DFT results

[r2SCANh] Pb3STe2 [I4/mmm]: calculated electronic band gap = 0.69 eV
[HSE06@PBE] SnGeSi6O16 [C2]: calculated electronic band gap = 5.88 eV
[PBE] NiCu2Al3, (10-10)-oriented slab, ~7 Å thick ({211} of the parent cubic lattice), outermost Al replaced by Sn: calculated electronic band gap = 0.00 eV
[revPBE+D3(BJ)] MgZn4CdO6 [C2]: calculated electronic band gap = 0.91 eV
[PBE+D3] β-LiPb(110) surface [Pm-3m], film thickness 12.4 Å: calculated electronic band gap = 0.00 eV
[WC] CuPt-ordered In2SbAs: calculated electronic band gap = 0.00 eV; vs measured: InAs0.50Sb0.50 (alloy, zinc blende, F-43m): band gap = 0.11 eV (film, 5 K, magneto-infrared transmission)
[PBE] FeNiB2 [Amm2]: calculated electronic band gap = 0.00 eV
[LDA] alpha-SnO, ultrathin sheet, 1 ML: calculated electronic band gap = 2.98 eV; vs measured: SnO (P4/nmm): optical gap = 4.2 eV (nanostructure, 1 layer, electron energy-loss onset)
[HSE06@PBE] MgCdS2(11-20) surface [R-3m], film thickness 3.8 Å: calculated electronic band gap = 2.49 eV
[r²SCAN] zinc-blende AlP [F-43m], (110) surface, 5.8 Å film: calculated electronic band gap = 0.63 eV; vs measured: bulk AlP (F-43m): band gap = 2.45 eV (300 K, indirect absorption edge)
[MS2] ScAlBr5Cl [P1]: calculated electronic band gap = 2.57 eV
[HSE06@PBE] tetragonal TlInSe2 [I4/mcm]: calculated electronic band gap = 1.14 eV; vs measured: band gap = 1.22 eV (single crystal, 300 K, indirect)
[PBEsol] cotunnite-type CaH2 [Pnma]: calculated electronic band gap = 2.81 eV
[SCAN] InGaSbAs(11-20) surface [P3m1], film thickness 8.7 Å: calculated electronic band gap = 1.10 eV
[PBEsol] IrCo2Al [Immm], (010) surface, 6.1 Å film: calculated electronic band gap = 0.00 eV
[HSE06@PBE] Si(001) surface, H-terminated 6.8 Å slab: calculated electronic band gap = 2.39 eV; vs measured: bulk Si (diamond structure, Fd-3m): band gap = 1.1 eV (0 K)
[HSE06@PBE] NaLiPtH4 [I-4m2]: calculated electronic band gap = 3.24 eV
[PBEsol] PtNiAl2(100) surface [I4/mmm], film thickness 8.3 Å: calculated electronic band gap = 0.00 eV
[PBE0@PBE] Ga2AlPAs2(11-20) surface [P3m1], film thickness 6.0 Å: calculated electronic band gap = 1.69 eV
[HSEsol] TaNbN2 [Cmc21]: calculated electronic band gap = 0.00 eV
[PBEsol] Sr2AlInSn2 [P6_3mc]: calculated electronic band gap = 0.00 eV
[PBE] La4Hf3O12 [R-3]: calculated electronic band gap = 4.25 eV
[HSE06@PBE] antifluorite Li2Te(110) surface, film thickness 11.5 Å: calculated electronic band gap = 3.33 eV
[GLLB-SC] SnGeSe2 [P2_1/m], ultrathin sheet, layer count 2: calculated electronic band gap = 1.24 eV